| compound | symmetry | system | functional | remark | result | experimental value |
|---|---|---|---|---|---|---|
| SiGe | No. 156 | ε_biax = +2% in the (10-10) plane, all other strains zero | r²SCAN | doubtful: the k-points may have missed a band edge, or a crossing of bands | m_e* 0.15 m_e | - |
| Ag3FeP2O8 | No. 12 | - | PBE+U | - | lattice parameter along the a axis 8.678 Å; b 5.413 Å; unit cell dimension c 7.561 Å; conventional unit-cell parameter β 96.00 degrees | - |
| hafnium disulfide (HfS2) | No. 186 | - | HSE06@PBE | - | calculated direct band gap 2.893 eV | - |
| CrB-type HfAl | - | pressure: 5 GPa | r²SCAN | - | near-Fermi-level density of states (DOS, window half-width ≈ 0.2 eV) 0.485 states/eV per atom; average Fermi velocity 5.429 10⁵ m/s; melting point 2024 K | HfAl (Cmcm) at ambient pressure: melting point 2073 K (congruent melting point from the assessed Al-Hf phase diagram) |